First-principles data

- rock salt rubidium bromide, under biaxial strain of +1.5% in the (110) plane: PBE lowest optical phonon frequency at Γ (imaginary shown as negative) 66.92 cm-1, mean high-frequency relative permittivity 2.438, zero-frequency electronic refractive index (directional average) 1.561; vs measured: unstrained RbBr (NaCl structure, Fm-3m): electronic permittivity = 2.33 (square of refractive index); unstrained RbBr (fcc, Fm-3m): refractive index = 1.5528 (at 589 nm)
- monoclinic ordered Hf0.5Zr0.5Cl4 (No. 3): PET-MAD-S 1.6+D3(BJ) (machine-learned potential) formation energy from the elements -2.2 eV per atom
- orthorhombic MnCdTe2 (No. 47), [010]–[100] shear strain: +3.6%: revTPSS calculated energy gap 0.0 eV; vs measured: unstrained MnCdTe2 (alloy, F-43m): band gap = 2.1 eV (293 K, optical absorption edge)
- tetragonal CoFe4B2As (No. 140): PBE max. atomic spin moment m_s 1.660 Bohr magnetons